Formula & Symmetry & System & Theory & Cell volume per atom [Å³/atom] & experiment \\
\hline
TaMo₃ & Cmmm & - & EAM (force field) & 16.1 & - \\
Cu3Mn2VO6 & Cm & - & PBE+U & 12.1 & - \\
ScNbSe2Te2 & P-6m2 & - & rev-vdW-DF2 & 25.7 & - \\
FeMnNi & P3m1 & - & PET-OMat-S (machine-learned potential) & 10.7 & - \\
Zn₃Pt₃Si₂ & Pmmm & at 8 GPa & MACE-MPA-0 (machine-learned potential) & 13.7 & - \\
spinel MgGa2O4 & Fd-3m & +2% biaxial strain in the (001) plane & GFN1-xTB (tight binding) & 11.1 & - \\
InGa₂As₂Sb & P3m1 & - & PBEsol & 26.5 & - \\
LiNbO3-type manganese metatitanate & - & +3% biaxial strain in the (0001) plane & r²SCAN & 11.0 & unstrained MnTiO3 (R-3): volume 10.89 Å³/atom (diffraction) \\
Sr₃Ca₃Au₂ZnHg & Amm2 & +1.2% biaxial strain in the (001) plane & PBEsol & 30.3 & - \\
In₃GaP₂As₂ & Cm & -1.6% biaxial strain in the (010) plane & MACE-MPA-0 (machine-learned potential) & 26.1 & - \\
NaCl-type potassium iodide & - & at 1.5 GPa & r2SCAN+D3(BJ) & 39.4 & KI (Fm-3m) at ambient pressure: volume 43.78 Å³/atom (diffraction) \\
MgZnSc₄O₈ & F4̄3m & - & MACE-MPA-0+D3(BJ) (machine-learned potential) & 12.0 & - \\